First-principles data

Formula; Space group; System; Functional; Remark; Result; measured
monoclinic LaNb2O14Y5; C2/m; -; DFT-PBEsol; doubtful: it includes the strain energy of another functional's geometry; energy of mixing ΔE_mix (reference states: La3NbO7 and Y3NbO7, both in space group Cmcm) -17.37 meV per atom; -
bcc molybdenum; -; (110)-oriented surface, 19.9 Å thick film; DFT (LDA); -; WF 4.85 eV; work function 4.95 eV ((110) face)
orthorhombic scandium monogermanide; Cmcm; (001)-oriented surface, 11.2 Å thick film; DFT-PBEsol; -; "average nearest-neighbor distance 2.649 angstrom; slab thickness between the outermost nuclei 9.690 angstrom; closest atom–atom distance 2.516 angstrom"; -
monoclinic silver carbonate; -; (001)-oriented surface, 4.9 Å thick film; DFT (LDA); -; EA 4.53 eV; -
AsO4Sb; -; O-site Cl (site 3 of 3) in a sheet, substitution level 1/16; PBEsol+D3; doubtful; ionization potential 5.25 eV; -
cubic sodium selenoantimonate; -; neutral Se vacancy, supercell size: 32 atoms, reference: pure elements; DFT-r2SCAN; doubtful: it includes the strain energy of another functional's geometry; formation energy 0.57 eV; -
HfSnO4; P21/c; (010) surface, 4.8 Å film; DFT-PBE; doubtful: it includes the strain energy of another functional's geometry; surface energy 1.17 J m-2; -
cubic Ag4OS; P-43m; -; MACE-MPA-0 (machine-learned potential); -; E_f -0.16 eV per atom; -
rhombohedral C2SiW; R3m; -; DFT-PBEsol; -; density of states within about 0.4 eV of the Fermi energy 0.404 states/eV per atom; -
PdAs2; -; (001) film, about 9 Å thick, with P for the outermost As; DFT-PBEsol; -; density of states within about 0.2 eV of the Fermi energy 0.277 states/eV per atom; -
silver perrhenate scheelite; -; -; DFT-PBE; -; calculated E_gap 2.49 eV; -
LaRh3B; Pm-3m; P substituting for B, 1 in 8; AM05; doubtful: it includes the strain energy of another functional's geometry; substitution energy E_sub -0.42 eV; -
monoclinic O4TiW; P21/c; (001)-oriented surface, 9.9 Å thick film; PBEsol+U; -; calculated minimum direct energy gap 0.604 eV; -
trigonal As2In6P3Sb; P31m; -; r²SCAN+rVV10; -; calculated minimum direct energy gap 0.306 eV; -
trigonal HgO2Zn; P3m1; (11-20)-oriented surface, 10.0 Å thick film; PBE+D3; -; ionization potential 5.86 eV; -
orthorhombic CdGePb2Rh2; Fmm2; -; SevenNet-0 (machine-learned potential); -; average volume per atom 20.7 Å3/atom; -